tetragonal NbV5C4 (P4/m) | r2SCAN | mean atomic volume: 9.8 Å3/atom
orthorhombic IrPb (Cmcm) | r2SCAN | mean atomic volume: 21.1 Å3/atom [lab value: IrPb (P63/mmc): volume 19.21 Å³/atom (diffraction)]
monoclinic InGaAl4Sb2As4 (Cm) | PBEsol | mean atomic volume: 25.8 Å3/atom
orthorhombic Sr2MgBi2 (Cmc2_1) | r2SCAN | mean atomic volume: 35.9 Å3/atom
monoclinic AcHO2 (P2_1/m) | MACE-MPA-0 (machine-learned potential) | mean atomic volume: 15.2 Å3/atom
tetragonal Pr2Pt2In (P4/mbm) | PBEsol | mean atomic volume: 22.3 Å3/atom
monoclinic Sc6SiTe5 (C2/m) | PBEsol | mean atomic volume: 23.8 Å3/atom
rhombohedral Mg3N2 (trimagnesium dinitride) (R-3c) | r²SCAN+D3(BJ) | mean atomic volume: 11.8 Å3/atom
D024 ZrPd3 (P63/mmc) | r²SCAN+SOC | mean atomic volume: 16.0 Å3/atom [lab value: volume 15.74 Å³/atom (diffraction)]
CuPtF6 (R-3) | SevenNet-l3i5 (machine-learned potential) | mean atomic volume: 12.8 Å3/atom [lab value: CuPtF6 (P-1): volume 12.28 Å³/atom (diffraction)]
tetragonal Zr4PtGa (P4/mcc) | PET-OMat-S (machine-learned potential) | mean atomic volume: 20.5 Å3/atom
triclinic NiCu6 (P-1) | r2SCAN | mean atomic volume: 11.3 Å3/atom
triclinic Sn4Sb2Te5Se3 (P1) | SevenNet-0 (machine-learned potential) (remark: doubtful: it relaxed to a cell whose proportions differ from the given one's by over 8%) | mean atomic volume: 34.2 Å3/atom
pyrite-type SiN2 | PET-OMat-S (machine-learned potential) | mean atomic volume: 7.5 Å3/atom
rhombohedral Nb2GaC (niobium gallium carbide) (R-3m) | PBEsol | mean atomic volume: 14.3 Å3/atom
monoclinic Sn2Ge2TeSe3 (Cm) | HSE06 | mean atomic volume: 26.5 Å3/atom
rhombohedral YSc2Pd4In (R-3m) | MACE-MPA-0 (machine-learned potential) | mean atomic volume: 19.0 Å3/atom
BaPd4Ge4 (I4/m) | PBEsol | mean atomic volume: 19.5 Å3/atom
Hf2FeCo4Ni2 (C2) | MACE-MPA-0 (machine-learned potential) | mean atomic volume: 13.0 Å3/atom
AgCu2AlIn3 (Amm2) | PBEsol | mean atomic volume: 18.2 Å3/atom
cubic AuCu (Pm-3m) | PBEsol | mean atomic volume: 14.2 Å3/atom [lab value: AuCu (P4/mmm): volume 14.39 Å³/atom (diffraction)]
monoclinic Ba3AgAu3In2 (Cm) | PET-MAD-S 1.6 (machine-learned potential) | mean atomic volume: 29.5 Å3/atom
rhombohedral Cd4HgS3Se2 (R3m) | PBEsol | mean atomic volume: 26.3 Å3/atom
rhombohedral IrCo4Ni2 (R3m) | PBEsol | mean atomic volume: 11.2 Å3/atom